First-principles data

## defect chalcopyrite Ga₂CdSe₄, +1.5% biaxial strain in the (110) plane, other dimensions held
SCAN results
theoretical VBM–CBM gap: 1.7 eV
observed: unstrained Ga2CdSe4 (defect chalcopyrite, I-4): band gap 2.43 eV (298 K)

## cubic InIrGd₄ (space group F4̄3m, No. 216)
PBE+U results
cell length a: 13.87 angstrom

## LaSF (space group P4/nmm)
PBE+D3 results
ε∞ (isotropic average): 5.686

## monoclinic ordered In₀.₈Ga₀.₂P (space group Cm, No. 8)
PET-OMat-S+D3(BJ) (machine-learned potential) results
bulk modulus K: 67 GPa

## FeSi-type RuSi (space group P2₁3, No. 198), -0.75% biaxial strain in the (001) plane
HSE06 results
remark: doubtful: the step to a band edge, which was taken from another method's bands, may not hold here
theoretical VBM–CBM gap: 0.7 eV
observed: unstrained RuSi (P213): band gap 0.26 eV (electrical transport)

## hexagonal Bi₂In₃K₃ (space group P6̄m2, No. 187), on the lattice of K3Na3Bi2
r2SCAN results
theoretical VBM–CBM gap: 0.0 eV

## trigonal InCu₂GaO₄ (space group P3̄m1, No. 164)
PBE results
formation energy: -1.2 eV per atom

## rhombohedral ZnGeN₂ (space group R3m, No. 160), +1.6% biaxial strain in the (0001) plane
PBE results
V/N: 12 Å³/atom
observed: unstrained ZnGeN2 (Pna21): volume 11.40 Å³/atom (diffraction)

## Al2SiO5 (space group Pnnm), +4.5% uniaxial strain along [001]
rigid-ion Morse (force field) results
V/N: 11 Å³/atom
observed: unstrained Al2SiO5 (Pnnm): volume 10.70 Å³/atom (298 K, diffraction)

## monoclinic Cr₃Te₄ (space group C2/m, No. 12), -1% biaxial strain in the (010) plane
PBE results
maximum first-shell bond length around tellurium: 2.845 angstrom
strain along the (010) plane normal: 0.790 %

## monoclinic AlCu₂Ni (space group P2/m, No. 10), -1% biaxial strain in the (001) plane
PBE results
V/N: 12 Å³/atom

## monoclinic AlGa₃P₃As (space group Cm, No. 8), +2% biaxial strain in the (001) plane
PET-OMat-S+D3(BJ) (machine-learned potential) results
V/N: 21 Å³/atom

## orthorhombic HfWSi₂ (space group Pmc2₁, No. 26)
r2SCAN results
D_calc: 11.27 g/cm^3
⟨dNN⟩: 2.524 angstrom
cell length a: 3.986 angstrom
length of lattice vector b: 4.942 angstrom
lattice constant c: 6.261 angstrom
average Hf-site bond length (7 nearest neighbors): 2.658 angstrom

## rhombohedral KCsClI (space group R3m, No. 160)
PBE results
modulus of rigidity (Hill average): 5.57 GPa
E_Hill: 14.31 GPa
c11: 17.04 GPa
c12: 7.08 GPa
c13: 8.53 GPa

## tetragonal PbGeO₂ (space group P4/nmm, No. 129)
rev-vdW-DF2 results
electron effective mass m*: 0.37 m₀

## monoclinic CoCr₃O₆ (space group Pc, No. 7)
PBE+U results
formation energy: -2.1 eV per atom

## WMoNb₂S₈, atomically thin sheet, -0.5% biaxial strain in its plane
PBE results
remark: doubtful: the gap is so narrow that the bands may be crossed or inverted
theoretical VBM–CBM gap: 0.1 eV

## ZrS2, sheet, +1.5% biaxial strain in its plane
GFN1-xTB (tight binding) results
remark: without LO-TO splitting
highest-frequency Γ mode without LO–TO splitting: 337 cm-1

## orthorhombic TaW₂Si₆ (space group Fmmm, No. 69)
SevenNet-0 (machine-learned potential) results
lowest zone-centre optic mode frequency (negative when imaginary): 77.60 cm-1

## rhombohedral AlNi₂Co (space group R3̄m, No. 166)
r2SCAN+rVV10 results
remark: doubtful: it includes the strain energy of another functional's geometry
formation energy: -0.1 eV per atom

## orthorhombic VTa₃O₁₀ (space group Amm2, No. 38)
HSEsol results
theoretical direct band gap: 3.444 eV

## GaBN2 (space group P-62m), at 0.5 GPa
r2SCAN+rVV10 results
hole eff. mass (directional harmonic avg.): 1.178 m₀

## orthorhombic Sn₂Ni₃Ag₃ (space group Pmm2, No. 25)
PBE results
formation energy: 0.1 eV per atom

## Ni3Pt (space group Pm-3m), on the lattice of Ni3Fe
r2SCAN results
remark: doubtful
magnetic moment: 0.6 μB per atom
observed: unstrained Ni3Pt (Cu3Au type (L1_2), ordered, Pm-3m): saturation moment per atom 0.38 μB (annealed, ordered; extrapolated to 0 K)